HSE06 hybrid DFT run on monoclinic Rb2LiBiBr6 (C2/m, monoclinic) finished: calculated E_g^dir = 2.28 eV
HSE06 hybrid DFT run on NaPF6 (Cmc21) finished: calculated E_g^dir = 9.93 eV
r²SCAN+U run on triclinic Mn4NF5 (P1, triclinic) finished: calculated E_g^dir = 1.93 eV
HSE06 hybrid DFT run on orthorhombic La2SeS2 (Pnma, orthorhombic) finished: calculated E_g^dir = 1.47 eV
HSEsol run on NaCl-type RbBr finished: calculated E_g^dir = 5.40 eV, mass per unit volume = 3.43 g/cm^3, energy relative to the most stable decomposition products = -308 meV per atom [experiment: band gap = 7.2 eV, density = 3.4 g/cm³]
HSE06 hybrid DFT run on TaOF3 (Cmcm) finished: calculated E_g^dir = 4.86 eV
HSE06 hybrid DFT run on orthorhombic Mg(OH)2 (Cmc2_1, orthorhombic) finished: calculated E_g^dir = 6.27 eV
HSE06 hybrid DFT run on LaLuO2F2 (P21) finished: calculated E_g^dir = 6.41 eV, mass per unit volume = 7.01 g/cm^3, energy relative to the most stable decomposition products = 43 meV per atom
HSE06 hybrid DFT run on tetragonal KAuH2 (I4/mcm, tetragonal) finished: calculated E_g^dir = 2.72 eV
HSE06 hybrid DFT run on BaBiO2Cl (Cmcm) finished: calculated E_g^dir = 4.36 eV, calculated E_g (with SOC) = 4.06 eV, mass per unit volume = 6.18 g/cm^3, energy relative to the most stable decomposition products = -51 meV per atom [experiment: band gap = 3.71 eV (powder, UV-vis diffuse reflectance)]
r2SCAN meta-GGA run on RbRuI3 (P63/mmc) finished: calculated E_g^dir = 0.89 eV
DFT (PBE) run on tetragonal Li2EuGeS4 (I-42m, tetragonal) finished: calculated E_g^dir = 0.19 eV